Calculated properties

[GGA-PBEsol] FeTi2Si2 (P4/mbm): volume = 13.5 Å³ per atom
[SevenNet-l3i5 (machine-learned potential)] ruthenium cobalt silicide RuCoSi (#129), +1.5% equibiaxial strain in (001): volume = 12.7 Å³ per atom
[r²SCAN] spinel Ni3Se4, +1.5% equibiaxial strain in (001): volume = 17.7 Å³ per atom [measured: unstrained Ni3Se4 (C2/m): volume = 16.79 Å³/atom (diffraction)]
[PBE0] SiI3F (#62), P = 4.5 GPa: calculated band gap = 4.47 eV